DFT results

With PET-OMAD-S+D3(BJ) (machine-learned potential), we obtain for monoclinic ordered SnS0.5Se1.5 (P21/m) (remark: doubtful: it relaxed to a cell whose proportions differ from the given one's by over 8%) an arithmetic mean of the Voigt and Reuss shear moduli of 21.23 GPa, an E_VRH of 54.88 GPa and a νH of 0.293.

With PBEsol, we obtain for orthorhombic ordered W0.5Mo0.5Si2 (Cmmm) an arithmetic mean of the Voigt and Reuss shear moduli of 194.3 GPa and an E_VRH of 453.0 GPa.

Calculations on orthorhombic NiRuSi2 (Pmn21) with PBE yield an arithmetic mean of the Voigt and Reuss shear moduli of 111.9 GPa, an E_VRH of 281.5 GPa, a νH of 0.258, a speed of sound (longitudinal, polycrystalline) of 7.056 km/s, a vt (polycrystal) of 4.029 km/s and an elastic Debye temperature θD of 566.8 K.

With PET-OMat-S+D3(BJ) (machine-learned potential), we obtain for monoclinic Al4As2GaIn3P6 (Pm) an arithmetic mean of the Voigt and Reuss shear moduli of 37.58 GPa, an E_VRH of 96.32 GPa, a max. Γ phonon freq. (computed cell) of 442.5 cm⁻¹ and a mixing enthalpy with respect to Pm Ga2Al2P3As and Pm In2Al2P3As of 8.594 meV per atom.

Calculations on orthorhombic AlAsAuPPt10 (Pmm2) with PET-MAD-S 1.6 (machine-learned potential) yield an arithmetic mean of the Voigt and Reuss shear moduli of 60.57 GPa, an E_VRH of 164.6 GPa, a max. Γ phonon freq. (computed cell) of 307.9 cm⁻¹ and a mixing enthalpy with respect to Pmmm Pt10AuAlP2 and Pmmm Pt10AuAlAs2 of 3.250 meV per atom.

Calculations on orthorhombic CdMgO3Zn (Cmc21) with SevenNet-l3i5 (machine-learned potential) yield an arithmetic mean of the Voigt and Reuss shear moduli of 32.25 GPa and an E_VRH of 87.90 GPa.

Calculations on orthorhombic AlAs3GaIn2P (Pmm2) with PET-OMat-S (machine-learned potential) yield an arithmetic mean of the Voigt and Reuss shear moduli of 32.00 GPa, an E_VRH of 80.98 GPa, a mixing enthalpy with respect to Pmm2 In2GaAlAs4 and Pmm2 In2GaAlP4 of 9.300 meV per atom, a νH of 0.265, a Vickers hardness HV from an empirical formula of 4.832 GPa and a speed of sound (longitudinal, polycrystalline) of 4.618 km/s.

With PBEsol, we obtain for Li2BaSrF6 (P4/mmm) an arithmetic mean of the Voigt and Reuss shear moduli of 49.17 GPa, an E_VRH of 122.7 GPa, a second-order elastic constant C11 of 146.6 GPa and a second-order elastic constant C12 of 51.23 GPa.

With PET-MAD-S 1.6 (machine-learned potential), we obtain for cubic AgF4Na3 (Pm-3m) an arithmetic mean of the Voigt and Reuss shear moduli of 22.06 GPa, an E_VRH of 58.40 GPa, a max. Γ phonon freq. (computed cell) of 317.0 cm⁻¹, a mixing enthalpy with respect to Fm-3m AgF and Fm-3m NaF of 32.43 meV per atom, a νH of 0.324 and a speed of sound (longitudinal, polycrystalline) of 4.628 km/s.

With SevenNet-l3i5 (machine-learned potential), we obtain for tetragonal Ge4HfNi4Pd2V (I4mm) an arithmetic mean of the Voigt and Reuss shear moduli of 28.68 GPa, an E_VRH of 81.28 GPa, a max. Γ phonon freq. (computed cell) of 337.4 cm⁻¹ and a mixing enthalpy with respect to P4mm HfPdNi2Ge2 and P4mm VPdNi2Ge2 of 10.31 meV per atom.

Calculations on Pb4HfNbTi2O12 (Amm2) with SevenNet-0 (machine-learned potential) yield an arithmetic mean of the Voigt and Reuss shear moduli of 48.70 GPa, an E_VRH of 125.9 GPa, a max. Γ phonon freq. (computed cell) of 766.5 cm⁻¹ and a mixing enthalpy with respect to Pmm2 Pb2HfTiO6 and Pmm2 Pb2NbTiO6 of -11.07 meV per atom.

With MACE-MPA-0 (machine-learned potential), we obtain for monoclinic C5NNb3Ta3 (Pm) an arithmetic mean of the Voigt and Reuss shear moduli of 77.58 GPa, an E_VRH of 211.5 GPa, a max. Γ phonon freq. (computed cell) of 738.9 cm⁻¹, a νH of 0.363, a speed of sound (longitudinal, polycrystalline) of 5.929 km/s and a vt (polycrystal) of 2.746 km/s.

Calculations on cubic ordered Ta0.25Nb0.75C (Pm-3m) with PET-MAD-S 1.6 (machine-learned potential) yield an arithmetic mean of the Voigt and Reuss shear moduli of 127.0 GPa, an E_VRH of 320.1 GPa, a max. Γ phonon freq. (computed cell) of 484.2 cm⁻¹ and a mixing enthalpy with respect to Fm-3m TaC and Fm-3m NbC of -10.35 meV per atom.

Calculations on monoclinic Hf2N7Ti5 (C2/m) with GFN1-xTB (tight binding) yield an arithmetic mean of the Voigt and Reuss shear moduli of 111.7 GPa, an E_VRH of 286.0 GPa and a νH of 0.281.

Calculations on cubic CdPbPt (F-43m) with MACE-MPA-0 (machine-learned potential) yield an arithmetic mean of the Voigt and Reuss shear moduli of 13.67 GPa, an E_VRH of 37.88 GPa, a second-order elastic constant C11 of 76.73 GPa, a second-order elastic constant C12 of 44.56 GPa, a second-order elastic constant C44 of 12.26 GPa and a νH of 0.386.

Calculations on monoclinic Bi2Sb4Se6Te3 (C2/m) with LDA yield an arithmetic mean of the Voigt and Reuss shear moduli of 28.15 GPa, an E_VRH of 70.22 GPa and a νH of 0.247.

With PET-OMAD-S (machine-learned potential), we obtain for orthorhombic B2C4Sc3Zr (Amm2) an arithmetic mean of the Voigt and Reuss shear moduli of 75.61 GPa, an E_VRH of 194.3 GPa, a max. Γ phonon freq. (computed cell) of 1307 cm⁻¹, a mixing enthalpy with respect to I4/mmm Sc2BC2 and I4/mmm Zr2BC2 of -7.432 meV per atom, a νH of 0.285 and a speed of sound (longitudinal, polycrystalline) of 7.680 km/s.

With MACE-MPA-0 (machine-learned potential), we obtain for orthorhombic AgAlSSe (I212121) an arithmetic mean of the Voigt and Reuss shear moduli of 16.02 GPa, an E_VRH of 43.63 GPa, a max. Γ phonon freq. (computed cell) of 399.2 cm⁻¹, a mixing enthalpy with respect to I-42d AgAlSe2 and I-42d AgAlS2 of 10.85 meV per atom, a νH of 0.362 and a speed of sound (longitudinal, polycrystalline) of 4.130 km/s.

With EAM (force field), we obtain for Fe3CoPt5Ni3 (P2/m) an arithmetic mean of the Voigt and Reuss shear moduli of 50.45 GPa and an E_VRH of 139.7 GPa.

Calculations on K5Sr2P3 (I4/mmm) with r2SCAN yield an arithmetic mean of the Voigt and Reuss shear moduli of 13.41 GPa, an E_VRH of 33.46 GPa, a second-order elastic constant C11 of 41.31 GPa, a second-order elastic constant C12 of 17.55 GPa, a second-order elastic constant C13 of 11.86 GPa and a second-order elastic constant C33 of 35.54 GPa.

With SevenNet-l3i5 (machine-learned potential), we obtain for monoclinic Hg3Mg2Te6Zn (Cm) an arithmetic mean of the Voigt and Reuss shear moduli of 12.26 GPa, an E_VRH of 32.97 GPa, a max. Γ phonon freq. (computed cell) of 222.7 cm⁻¹, a νH of 0.344, a speed of sound (longitudinal, polycrystalline) of 2.969 km/s and a vt (polycrystal) of 1.447 km/s.

Calculations on rhombohedral AlGaNP (R3m) with PBE yield an arithmetic mean of the Voigt and Reuss shear moduli of 45.37 GPa, an E_VRH of 118.3 GPa, a second-order elastic constant C11 of 152.2 GPa, a second-order elastic constant C12 of 71.98 GPa, a second-order elastic constant C13 of 59.77 GPa and a second-order elastic constant C33 of 228.2 GPa.

Calculations on Ge2SnSiO8 (Immm) with MACE-MPA-0 (machine-learned potential) yield an arithmetic mean of the Voigt and Reuss shear moduli of 114.8 GPa, an E_VRH of 290.9 GPa, a max. Γ phonon freq. (computed cell) of 823.0 cm⁻¹, a mixing enthalpy with respect to Cmmm GeSiO4 and Cmmm GeSnO4 of 35.35 meV per atom, a νH of 0.267 and a speed of sound (longitudinal, polycrystalline) of 7.885 km/s.

Calculations on rhombohedral Al2InO6Sc (R3) with PBEsol yield an arithmetic mean of the Voigt and Reuss shear moduli of 101.6 GPa, an E_VRH of 257.7 GPa, a second-order elastic constant C11 of 378.0 GPa, a second-order elastic constant C12 of 167.4 GPa, a second-order elastic constant C13 of 96.62 GPa and a second-order elastic constant C33 of 251.4 GPa.

Calculations on monoclinic Al2As2Ga3PSb2 (Cm) with PET-OMat-S (machine-learned potential) yield an arithmetic mean of the Voigt and Reuss shear moduli of 35.21 GPa, an E_VRH of 87.46 GPa, a max. Γ phonon freq. (computed cell) of 397.0 cm⁻¹, a mixing enthalpy with respect to Cm Ga3Al2PAs4 and Cm Ga3Al2PSb4 of 12.79 meV per atom, a νH of 0.242 and a Vickers hardness HV from an empirical formula of 5.316 GPa.

With MACE-MPA-0 (machine-learned potential), we obtain for cubic ordered In0.75Ga0.25P (P-43m) an arithmetic mean of the Voigt and Reuss shear moduli of 31.33 GPa, an E_VRH of 81.85 GPa, a max. Γ phonon freq. (computed cell) of 320.2 cm⁻¹, a mixing enthalpy with respect to F-43m InP and F-43m GaP of 13.46 meV per atom, a νH of 0.306 and a Vickers hardness HV from an empirical formula of 4.731 GPa.

Calculations on diamond cubic Si (Fd-3m) with PBE yield an arithmetic mean of the Voigt and Reuss shear moduli of 62.71 GPa, an E_VRH of 152.4 GPa, a second-order elastic constant C11 of 153.3 GPa, a second-order elastic constant C12 of 56.86 GPa, a second-order elastic constant C44 of 74.77 GPa and a νH of 0.215. In experiments on Si (Fd-3m), the shear modulus is 65.97 GPa (298 K), the Young's modulus is 160 GPa (diamond), the C11 is 165.7 GPa (diamond cubic, single crystal, 300 K, picosecond acoustics phonon imaging), the C12 is 63.9 GPa (cubic, single crystal, 298 K), the C44 is 79 GPa (298 K) and the Poisson's ratio is 0.23 (polycrystal).

Calculations on LiGaSi (F-43m) with vdW-DF-C09 (remark: doubtful: differences from other cells or methods may come from unequal k-meshes, smearings or other settings) yield an arithmetic mean of the Voigt and Reuss shear moduli of 48.04 GPa, an E_VRH of 114.1 GPa, a second-order elastic constant C11 of 110.3 GPa, a second-order elastic constant C12 of 36.07 GPa and a second-order elastic constant C44 of 57.06 GPa.

Calculations on tetragonal CoFe2Ni (P4/mmm) with MACE-MPA-0 (machine-learned potential) (remark: doubtful: the cell is unstable against strain in DFT) yield an arithmetic mean of the Voigt and Reuss shear moduli of 59.98 GPa, an E_VRH of 162.1 GPa, a second-order elastic constant C11 of 208.3 GPa, a second-order elastic constant C12 of 182.7 GPa, a second-order elastic constant C13 of 162.4 GPa and a second-order elastic constant C33 of 205.1 GPa.

Calculations on monoclinic AgLi2Na5O4 (C2/m) with MACE-MPA-0 (machine-learned potential) yield an arithmetic mean of the Voigt and Reuss shear moduli of 15.24 GPa, an E_VRH of 40.52 GPa, a max. Γ phonon freq. (computed cell) of 508.9 cm⁻¹, a νH of 0.330, a speed of sound (longitudinal, polycrystalline) of 4.635 km/s and a vt (polycrystal) of 2.336 km/s.

Calculations on orthorhombic Al2B2PSb3 (Fmm2) with MACE-MPA-0 (machine-learned potential) yield an arithmetic mean of the Voigt and Reuss shear moduli of 26.42 GPa, an E_VRH of 71.17 GPa, a max. Γ phonon freq. (computed cell) of 449.6 cm⁻¹, a mixing enthalpy with respect to P-4m2 AlBSb2 and P-4m2 AlBP2 of 5.800 meV per atom, a νH of 0.347 and a Vickers hardness HV from an empirical formula of 3.989 GPa.

With MACE-MPA-0 (machine-learned potential), we obtain for rhombohedral AlGa3Lu4O12 (R3) an arithmetic mean of the Voigt and Reuss shear moduli of 74.27 GPa, an E_VRH of 195.8 GPa, a max. Γ phonon freq. (computed cell) of 639.3 cm⁻¹ and a mixing enthalpy with respect to R32 LuAlO3 and R32 LuGaO3 of -0.879 meV per atom.